Simulation summary

crystal; symmetry; case; method; remark; result; lab value
KMnTa₂O₇; Pmc2₁, No. 26; -; PBE+U; -; largest spin moment on one atom 4.070 μB; -
BaMnWSnO₆; F4̄3m, No. 216; -; DFT-PBE; -; largest spin moment on one atom 4.264 μB; -
Li₂VCrO₄; C2/m, No. 12; uniaxial strain ∥ [001]: +3%; DFT-HSE06; -; largest spin moment on one atom 2.838 μB; -
Co3Zn2O8; P63mc; +1% biaxial strain in the (0001) plane; DFT-r2SCAN; -; "largest spin moment on one atom 0.694 μB; energy relative to the unstrained cell 2.067 meV/atom; mean in-plane stress, positive in tension 3.424 GPa"; -
Fe₂TiO₅ (iron(III) titanate); Cmc2₁, No. 36; -; revPBE; -; largest spin moment on one atom 3.964 μB; -
Mn₂AsPO₈; Pc, No. 7; -; PBE+U; -; largest spin moment on one atom 3.940 μB; -
Co₁₀NiCu; P3m1, No. 156; -0.8% biaxial strain parallel to (0001); DFT-PBE; -; "largest spin moment on one atom 1.754 μB; mean in-plane stress, positive in tension -3.632 GPa"; -
RbKFe2F6; P4/mmm; -; PBE+U; -; largest spin moment on one atom 3.770 μB; -
TmCd; Pm3̄m, No. 221; -; DFT-r2SCAN; -; largest spin moment on one atom 1.460 μB; -
ilmenite-type manganese metatitanate; -; -; DFT (LDA); not the ground state; largest spin moment on one atom 3.922 μB; ordered moment 4.55 μB (trigonal, for Mn, 4.2 K)
Rb₂RuHgF₆; Fm3̄m, No. 225; -; vdW-DF-cx; -; largest spin moment on one atom 1.480 μB; -
CsMn₂F₇; Cmmm, No. 65; -; DFT-r2SCAN; -; largest spin moment on one atom 3.750 μB; -
MnNi3Ge2; Pnma; -; DFT-PBE; -; largest spin moment on one atom 3.140 μB; -
LaFeO3; P3m1; -; rSCAN; -; largest spin moment on one atom 4.028 μB; LaFeO3 (orthorhombic perovskite, Pnma): ordered moment 4.6 μB (for Fe)
LiNiPO₄ (lithium nickel phosphate); R3̄, No. 148; -; DFT-PBE; -; largest spin moment on one atom 1.585 μB; LiNiPO4 (olivine, Pnma): ordered moment 2.2 μB (for Ni)
C2/c clinoferrosilite (iron(II) metasilicate); -; -; DFT-r2SCAN; -; largest spin moment on one atom 3.690 μB; -
Hg₂VO₄; Fd3̄m, No. 227; -; DFT-r2SCAN; -; largest spin moment on one atom 0.000 μB; -
KCr3O8; C2/m; +2% uniaxial strain along [001]; DFT-HSE06; -; largest spin moment on one atom 2.729 μB; -
TaMoSe3Te; P3m1; -; DFT (LDA); doubtful; largest spin moment on one atom 0.000 μB; -
Sr₃FeCoO₆; R3̄c, No. 167; -; PBE+U; -; largest spin moment on one atom 4.220 μB; -
Zn₂CrFe₃O₈; R3̄m, No. 166; -; DFT-r2SCAN; -; largest spin moment on one atom 4.120 μB; -
Ni₉Zn₇Sb₈; Fm3̄m, No. 225; -; DFT-PBE; -; largest spin moment on one atom 0.000 μB; -
Sr3MgNi4O8; Pmmm; -; DFT-r2SCAN; -; largest spin moment on one atom 1.430 μB; -
Cr₂Sb₂Ga₂O₉; Pbam, No. 55; -; DFT-r2SCAN; -; largest spin moment on one atom 2.830 μB; -